Benchmark for SrCr2O7 (P42/nmc)

Volume: experiment: 14.85 Å³/atom (diffraction) | calculated: r2SCAN+U 14.93 Å³/atom; r2SCAN meta-GGA 14.92 Å³/atom